Simulation summary

According to r²SCAN, Br$_{4}$Np in I4$_{1}$/amd has a largest spin moment on one atom of 3.088 μB.

According to LDA, BiSbSe$_{3}$ in Cc has a theoretical smallest direct gap of 0.562 eV.

According to BEEF-vdW, Al$_{4}$Co$_{2}$RhRu in I4/mmm has a volume of 12.7 Å³ per atom.

According to mTASK, Mg$_{3}$MnO$_{4}$ in Cmmm has a largest spin moment on one atom of 4.609 μB.

At the GFN1-xTB (tight binding) level, 4H-CSi shows a hole mass (harmonic mean over directions) of 1.051 m_e. As measured, it has a hole mass of 1 m_e (4H, 300 K).

According to r2SCAN+D3(BJ), C10H8 in P21/c has an electron effective mass of 3.47 electron masses.

At the HSE06 level, Rb$_{3}$SbTe$_{4}$ in I$\bar{4}$3m shows a theoretical smallest direct gap of 1.523 eV, an elastic constant C11 of 19.86 GPa, an elastic constant C12 of 4.22 GPa and an elastic constant C44 of -0.74 GPa.

At the HSE06 level, Fe$_{3}$LaO$_{9}$Sr$_{2}$ in P$\bar{3}$m1 ((0001) in-plane biaxial strain of +1%, no out-of-plane cell relaxation) shows a theoretical band gap of 0.00 eV.

At the PBEsol level, AgNi in Pmma (remark: without LO-TO splitting) shows a highest zone-center phonon of 233 cm⁻¹.

According to HSE06+D3, C$_{8}$H$_{8}$O$_{2}$Te$_{2}$ in P$\bar{1}$ ((001) plane strained biaxially by -1%) has a theoretical smallest direct gap of 1.230 eV.

According to vdW-DF2, MgS$_{3}$Se$_{2}$Zn$_{4}$ in Imm2 has a theoretical band gap of 1.69 eV.

According to HSE06, SrTlO6Br in P312 (remark: doubtful: two programs disagree under PBEsol) has a density of 5.942 g/cm³, a mean distance to the nearest neighbour of 1.917 Å and a mean distance from the Br site to its 6 nearest neighbours of 1.782 Å.

According to r²SCAN, Lu4SbSe3 in I4/mmm has a density of 9.299 g/cm³, a mean distance to the nearest neighbour of 2.841 Å, a lattice constant a of 5.746 Å, a lattice constant c of 11.45 Å and a mean distance from the Lu site to its 6 nearest neighbours of 2.870 Å.

At the DD-RSH-CAM level, fergusonite YNbO4 in C2/c (-2.25% biaxial strain in the (010) plane) shows a theoretical smallest direct gap of 6.588 eV. As measured, unstrained YNbO4 (monoclinic fergusonite, C2/c) has a band gap of 4.55 eV (powder, UV-vis diffuse reflectance).

At the TPSS level, AlN$_{4}$NbTi$_{2}$ in R3m (remark: doubtful: it includes the strain energy of another functional's geometry) shows a formation energy of -1.44 eV per atom.

According to HSE06, As$_{2}$GeS$_{2}$Te$_{2}$ in Pmm2 (P = 0.5 GPa) has a volume of 24.9 Å³ per atom.

According to evGW0@PBEsol, C2Cl4N3P in Cmcm (at 2 GPa) has a theoretical band gap of 5.93 eV.

At the HSE06 level, Bi$_{2}$GaHf$_{3}$Zr$_{3}$ in P$\bar{6}$2m ((11$\bar{2}$0) plane strained biaxially by +4.5%) shows a density of states within about 0.2 eV of the Fermi level of 0.189 states/eV per atom.

According to PBEsol, Fe2CoPd in I4/mmm has a density of 9.568 g/cm³, a mean distance to the nearest neighbour of 2.563 Å, a lattice constant a of 3.660 Å, a lattice constant c of 7.180 Å and a mean distance from the Pd site to its 12 nearest neighbours of 2.571 Å.

According to r²SCAN, AgCa$_{2}$Cl$_{6}$Li in R3 ((0001) plane strained biaxially by -1%) has an electron effective mass of 0.53 electron masses.

According to LAK, Ta$_{4}$TiW$_{5}$ in P4/mmm (remark: doubtful: it includes the strain energy of another functional's geometry) has a formation energy of 0.00 eV per atom.

According to HSE06+D3(BJ), C31H27NO in P1 (+1.2% biaxial strain in the (100) plane) has a theoretical smallest direct gap of 2.738 eV.

According to WC, Na$_{2}$Se$_{2}$Sr in P$\bar{3}$m1 has an electron effective mass of 0.21 electron masses.

At the PBEsol level, AlGaN$_{4}$Sc$_{2}$ in Cm shows a transverse speed of sound in a polycrystal of 5.248 km/s and an elastic Debye temperature of 800.8 K.